Computed values

## chalcopyrite AgGaSe2 in I-42d, Rh substituting for Ag, 1 in 8
HSE06 results
calculated largest energy gap near the Fermi level: 0.824 eV
calculated energy gap between occupied and unoccupied states: 0.824 eV
net spin magnetization integrated over the cell: 0.001 μ_B
maximum local spin moment: 0.001 μ_B
experiment: undoped AgGaSe2 (chalcopyrite, I-42d): band gap = 1.83 eV (300 K)

## Cd3 S2 Te1 in Fdd2, orthorhombic, I substitutional on S (I_S) (site 3 of 3), 1 in every 8 substituted
HSE06 results
calculated largest energy gap near the Fermi level: 1.394 eV
calculated energy gap between occupied and unoccupied states: 0.000 eV

## B3 BeSe
r2SCAN+D3(BJ) results
calculated largest energy gap near the Fermi level: 3.088 eV
calculated energy gap between occupied and unoccupied states: 3.088 eV
experiment: band gap = 4.3 eV (adamantine, 300 K)

## Pb4 S3 Te1 in Cmmm, orthorhombic, P substitutional on S (P_S) (site 2 of 2), 1 in every 12 substituted
HSE06 results
calculated largest energy gap near the Fermi level: 0.314 eV
calculated energy gap between occupied and unoccupied states: 0.000 eV

## In1 S1 in Pnnm, orthorhombic, Ti substitutional on In (Ti_In), dopant: Ti, 25%
TASK results
calculated largest energy gap near the Fermi level: 0.367 eV
calculated energy gap between occupied and unoccupied states: 0.089 eV
experiment: undoped In1 S1 (Pnnm): band gap = 1.9 eV (single crystal, 300 K, optical measurements)

## K2NiF4-type Ca2SiO4, Mg substitutional on Ca (Mg_Ca), 1 in every 10 substituted
LDA results
calculated largest energy gap near the Fermi level: 4.303 eV
calculated energy gap between occupied and unoccupied states: 4.303 eV

## Li2RaGeSe4 in I-42m, neutral Se vacancy, 32-atom cell
r2SCAN results
calculated largest energy gap near the Fermi level: 1.502 eV
calculated energy gap between occupied and unoccupied states: 1.502 eV

## Ba1 O3 Pt1 Sr1 in C2/m, monoclinic
HSE06 results
calculated largest energy gap near the Fermi level: 2.118 eV
calculated energy gap between occupied and unoccupied states: 2.118 eV

## Ba1 O4 U1 in Pbcm, orthorhombic
DD-r2SCANH results
calculated largest energy gap near the Fermi level: 4.874 eV
calculated energy gap between occupied and unoccupied states: 4.874 eV

## Mg3BN3 in P4/mmm
evGW0@r2SCAN results
calculated largest energy gap near the Fermi level: 1.025 eV
calculated energy gap between occupied and unoccupied states: 1.025 eV

## double perovskite Sr2YSbO6, Cl substitutional on O (Cl_O) (site 3 of 3), 1 in every 24 substituted
HSE06 results
calculated largest energy gap near the Fermi level: 3.448 eV
calculated energy gap between occupied and unoccupied states: 0.839 eV
net spin magnetization integrated over the cell: 1 μ_B
maximum local spin moment: 0.174 μ_B

## Bi2 K1 Mg2 Rb1 in P4mm, tetragonal
HSE06 results
calculated largest energy gap near the Fermi level: 0.904 eV
calculated energy gap between occupied and unoccupied states: 0.904 eV